KNaNb2O6 in Pm, -2.25% biaxial strain in the (001) plane by DFT-PBEsol -> static dielectric constant 56 [experiment: unstrained KNaNb2O6 (alloy, Amm2): static permittivity = 450 (300 K)]
Sn2HfGeN4 in Cm, +1% uniaxial strain along [010] by DFT-PBEsol -> static dielectric constant 23
K3RbPd2O4 in No. 8 by DFT-r2SCAN -> static dielectric constant 9
BeZn2S3 in No. 44, at 3 GPa by DFT-r2SCAN -> static dielectric constant 8